- rock-salt VC (space group Fm-3m): PBEsol (remark: doubtful) GH 224.9 GPa, isotropic Young's modulus in the Voigt–Reuss–Hill (VRH) scheme 549.5 GPa, elastic modulus C11 701.8 GPa, VRH Poisson's ratio 0.222, longitudinal sound speed in the polycrystalline material 10.25 km/s, S-wave velocity of the polycrystalline material 6.132 km/s [measured: shear modulus = 157 GPa (298 K), Young's modulus = 465 GPa (polycrystal, 300 K, nanoindentation), Poisson's ratio = 0.22 (cubic)]
- ordered K0.5Na1.5Ga3 (space group I4mm): AM05 density of electronic states g(E) within roughly 0.2 eV on either side of the Fermi level 0.071 states/eV per atom
- TaWTe8 (space group P422), -1% uniaxial strain along [001]: r2SCAN volume per atom 29.8 Å³/atom
- CoPtNi (space group P3m1): PBEsol ωp ∥ c 5.438 eV, orientationally averaged ρλ figure of merit 5.926 10⁻¹⁶ Ω m², ρλ perpendicular to the c-axis 4.995 10⁻¹⁶ Ω m², bulk resistivity × MFP, c direction 9.453 10⁻¹⁶ Ω m²
- MnTe (space group P63/mmc), +3.6% biaxial strain parallel to (0001): PBEsol volume per atom 22.0 Å³/atom [measured: unstrained MnTe (Fm-3m): volume = 26.73 Å³/atom (diffraction)]
- SnMn2O4 (space group Imma): PBE+U volume per atom 13.1 Å³/atom
- CuSr2O3 (space group Immm): PBE a 3.552 Å, lattice parameter b 3.978 Å, unit-cell parameter c 12.70 Å, calculated density 5.308 g cm⁻³, average nearest-neighbor distance 2.154 Å, distance from copper to the closest atom in its first coordination shell 1.965 Å [measured: a = 12.72, b = 3.904, c = 3.496 Å (orthorhombic chain cuprate, powder X-ray diffraction, on the paper's own axes)]
- PbCaHfZrO6 (space group F-43m): r2SCAN computed bandgap energy 3.61 eV
- RbC8 (space group Fddd), under uniaxial strain of +1.2% in the [010] direction: r2SCAN strain energy Es 3.288 meV/atom, axial stress under uniaxial loading (tensile positive) 6.832 GPa
- GeSiO4 (space group Cmmm): WC+SOC computed bandgap energy 2.65 eV
- NbZrCN (space group P4/mmm): LDA (VWN) density of electronic states g(E) within roughly 0.2 eV on either side of the Fermi level 0.373 states/eV per atom, average vF 7.595 10⁵ m/s
- Ga2MgAgGe2 (space group P3m1): WC density of electronic states g(E) within roughly 0.2 eV on either side of the Fermi level 0.365 states/eV per atom
- L12 FePt3: PET-OMat-S (machine-learned potential) ΔEf -0.21 eV/atom [measured: formation enthalpy = -82.6 kJ/mol (give or take 0.024)]
- MoSiC2 (space group P-4m2): MACE-MPA-0 (machine-learned potential) (remark: without LO-TO splitting) highest-frequency Γ mode without LO–TO splitting 706 1/cm
- TiBaO3 (space group Amm2), under uniaxial strain of -2.4% in the [100] direction: GW (G0W0@PBE) computed bandgap energy 4.32 eV [measured: unstrained TiBaO3 (tetragonal, P4mm): band gap = 3.2 eV (approximate)]
- IrMgSr2O6 (space group Fm-3m), +1% biaxial strain parallel to (111): PBE density of electronic states g(E) within roughly 0.2 eV on either side of the Fermi level 0.695 states/eV per atom, strain energy Es 1.733 meV/atom, average of the two in-plane principal stresses (tension taken as positive) 2.377 GPa